Computed values

- Ge3Si3C2 (Pmm2): MACE-MPA-0 (machine-learned potential) (remark: doubtful: it relaxed to a cell whose proportions differ from the given one's by over 8%) mean atomic volume 15.8 Å³/atom
- Zr2S3Se (Pmn21), sheet, 4 layers: rVV10 (remark: doubtful) IP 6.22 eV; vs measured: ZrS1.5Se0.5 (alloy, P-3m1): ionisation energy = 6.74 eV ((001) face, photoemission threshold)
- tetragonal YPd5Si (P4/mmm), gold-on-palladium substitution (12-fold site), 1 out of 20: HSE06 DOS within ~0.4 eV of EF 0.151 states/eV per atom
- tetragonal BaAl2Si2 (I4/mmm), (101) surface, film 4.0 angstroms in thickness: PBEsol DOS within ~0.2 eV of EF 0.466 states/eV per atom
- monoclinic AsNbO4 (Pc), neutral oxygen vacancy (site 2 of 4), supercell size: 24 atoms: HSE06 calculated maximum bandgap in the neighbourhood of the Fermi energy 1.825 eV, calculated highest occupied to lowest unoccupied eigenvalue gap 1.347 eV
- SrNiAl2 (R3m), (11-20) surface, 10.5 Å film: vdW-DF-cx electron work function 3.51 eV
- tetragonal YSeF (P4/nmm): r²SCAN+D3(BJ)-ATM mean atomic volume 17.5 Å³/atom; vs measured: YSeF (Pnma): volume = 21.28 Å³/atom (diffraction)
- rhombohedral CaPS3 (R-3), atomically thin sheet, layer count 4: HISS CBM depth below vacuum 3.53 eV